| crystal | symmetry | system | expt. | functional | remark | result |
|---|---|---|---|---|---|---|
| β-pyrochlore CsOs2O6 | - | - | - | r2SCAN+rVV10 | - | enthalpy of formation -1.40 eV/atom |
| rhodochrosite (manganese carbonate) | - | - | C33 133 GPa (Brillouin scattering), C44 44.5 GPa (Brillouin scattering), C66 66 GPa (Brillouin scattering) | revPBE | - | elastic stiffness constant C33 105 GPa; elastic stiffness constant C44 28.8 GPa; elastic stiffness constant C66 46.3 GPa |
| InBr3 | C2/m | on the r2SCAN+rVV10 structure | cohesive energy 2.59 eV per atom (heats of formation) | RPA | - | cohesive energy 2.48 eV/atom |
| CaCuP2O7 | P2_1/c, no. 14 | - | - | DFT-LDA | of the electrons alone, at long wavelengths | refractive index 1.95; n_max − n_min 0.219 |
| potassium lead chloride | P2_1/c, no. 14 | - | - | r²SCAN | it relaxed far from the starting structure | cell length a 8.863 Å; b-axis length 7.992 Å; c 12.565 Å; unit-cell angle β 90.04 deg |
| Ti2GaN | P6_3/mmc, no. 194 | - | - | optB86b-vdW | - | enthalpy of formation -1.33 eV/atom |
| potassium ferrite | Pbca, no. 61 | - | a = 5.6, b = 11.26, c = 15.941 Å (320 K, neutron powder diffraction, on the paper's own axes) | r²SCAN | - | b-axis length 11.166 Å; c 15.896 Å |
| zinc-blende mercury telluride | - | - | cohesive energy 1.6 eV per atom (298 K) | r²SCAN | - | cohesive energy 1.56 eV/atom |
| wakefieldite (yttrium orthovanadate) | - | - | highest zone-centre phonon 891.1 cm⁻¹ (Raman) | revPBE | without LO-TO splitting | highest-frequency Γ mode without LO–TO splitting 862 cm^-1 |
| Sc2Co | I4/mcm | - | - | B3LYP | in its own antiferromagnetic order | magnetic moment per atom 0.00 Bohr magnetons per atom |
| trinickel boride | Pnma, no. 62 | - | a = 5.227, b = 6.613, c = 4.39 Å (powder XRD, on the paper's own axes) | vdW-DF2 | - | cell length a 5.258 Å; b-axis length 6.816 Å; c 4.530 Å |
| LiSrBO3 | P2_1/c, no. 14 | - | - | rev-vdW-DF2 | - | enthalpy of formation -2.80 eV/atom |
| BaV6O11 | P63/mmc | - | - | AM05 | - | μ_spin(V) 1.09 μ_B |
| hcp cadmium | - | - | a = 2.97, c = 5.61 Å (hexagonal) | B3LYP | - | cell length a 3.044 Å; c 6.108 Å |
| Ti2GeC MAX phase | - | - | a = 3.078 Å (powder) | revPBE+D3 | - | cell length a 3.026 Å; c 12.813 Å |
| Zn2MoO4(SeO3) | P2_1, no. 4 | - | - | r2SCAN+rVV10 | - | cohesive energy 4.56 eV/atom |